compound  symmetry  method  result  experimental value
potassium terbium telluride KTbTe₄  P4/nbm  r2SCAN  calculated density 5.69 g cm⁻³; energy above the convex hull of competing phases 5 meV atom⁻¹  -
TlPO4  I-4  r2SCAN  calculated density 5.07 g cm⁻³; atomisation energy per atom 4.48 eV per atom  -
L12 Cu₃Au  -  r2SCAN  formation energy from the elements 0.0 eV per atom  formation enthalpy = -29 kJ/mol (320 K)
magnesium cadmium phosphide Mg₂CdP₂  P4̄m2  BEEF-vdW  formation energy from the elements -0.4 eV per atom  -
NiMn2FeO6  R3  r2SCAN  atomic volume 10 Å^3/atom  -
intermetallic Li₂Ru  Ibam  r2SCAN+rVV10  calculated density 3.48 g cm⁻³; atomisation energy per atom 3.03 eV per atom; total density of states (TDOS) at E_F 0.603 per eV per atom  -
K₇Si₃C₃₂F₂₁  P1  r2SCAN+rVV10  calculated density 2.26 g cm⁻³; energy above the convex hull of competing phases 103 meV atom⁻¹  -
MnSnN2  Pna21  r2SCAN+rVV10  maximum local magnetic moment 3.85 μ_B; net magnetization 0.00 T; min(E_non-FM) − E_FM -164 meV per magnetic atom  -
thallium barium telluride Tl₂BaTe₂  R3̄m  r2SCAN+rVV10  bulk modulus B 25 GPa  -
RbHg2F6  P4/m  r2SCANh  formation energy from the elements -1.8 eV per atom  -
rubidium sodium gold antimonide RbNa₂Au₃Sb₂  R3̄m  r2SCAN  calculated density 7.32 g cm⁻³; energy above the convex hull of competing phases -17 meV atom⁻¹; atomisation energy per atom 2.77 eV per atom  -
BaRhPd4As3  Cmcm  PBE  atomic volume 19 Å^3/atom  -
intermetallic Lu₅Hf₂Bi₅  P4/mmm  r2SCAN  calculated density 11.41 g cm⁻³; energy above the convex hull of competing phases 94 meV atom⁻¹; atomisation energy per atom 4.48 eV per atom; total density of states (TDOS) at E_F 0.48 per eV per atom  -
Cr2IrPt5  Cmmm  PBE  magnetic moment 0.6 μB/atom  -
lanthanum carbide La₄C₃  I4̄3d  r2SCAN  calculated density 6.38 g cm⁻³; energy above the convex hull of competing phases 163 meV atom⁻¹; atomisation energy per atom 5.61 eV per atom  -
sodium indium chloride Na₃InCl₆  Cmcm  r2SCAN+rVV10  calculated density 2.54 g cm⁻³; energy above the convex hull of competing phases 20 meV atom⁻¹; atomisation energy per atom 3.25 eV per atom  -
Mn4AsCl5  Cmmm  r2SCAN+U  calculated density 3.57 g cm⁻³; energy above the convex hull of competing phases 2 meV atom⁻¹  -
cesium sodium cadmium iodide CsNaCd₂I₆  C2  HSE06  computed minimum direct band gap 3.76 eV; calculated density 3.61 g cm⁻³  -
yttrium gallium iodide Y₃GaI₃  P3̄1m  r2SCAN  atomic volume 36 Å^3/atom  -
lutetium orthoarsenate  Cmcm  PBE  computed minimum direct band gap 4.09 eV  -
lithium cadmium germanide LiCdGe  P6̄m2  r2SCAN  formation energy from the elements -0.2 eV per atom  -
AuSiP  R3m  PBE  formation energy from the elements -0.2 eV per atom  -
lanthanum rhenium silicide LaRe₄Si₂  Cmmm  r2SCAN  magnetic moment 0.0 μB/atom  -
lithium strontium iron nitride LiSr₃Fe₂N₃  Cccm  r2SCAN  calculated density 4.36 g cm⁻³; energy above the convex hull of competing phases 49 meV atom⁻¹; atomisation energy per atom 3.99 eV per atom  -
magnesium manganese iridium oxide MgMnIrO₆  P312  r2SCAN  calculated density 6.46 g cm⁻³; energy above the convex hull of competing phases 56 meV atom⁻¹; atomisation energy per atom 4.87 eV per atom  -
2H-MoSe2  P63/mmc  r2SCAN+D4  calculated density 6.68 g cm⁻³; energy above the convex hull of competing phases -238 meV atom⁻¹  density = 6.9 g/cm³
Li3OsO4  P21/c  r2SCAN  magnetic moment 0.0 μB/atom  -
calcium lanthanum nickel carbide CaLaNi₂C₄  Amm2  r2SCAN  atomic volume 13 Å^3/atom  -
CoICl  Cc  a study of an altermagnet's splitting in HSE06 (with r2SCAN+U's k-mesh correction)  average altermagnetic splitting ⟨ΔE⟩ from HSE06 0.076 eV  -
barium zinc aluminum fluoride BaZnAlF₇  I4mm  HSE06  computed E_gap 6.3 eV  -
manganese diselenide  Pnnm  HSE06  computed E_gap 0.5 eV  -
magnesium gallium telluride MgGa₂Te₄  I4̄2m  r2SCAN+rVV10  formation energy from the elements -0.6 eV per atom  -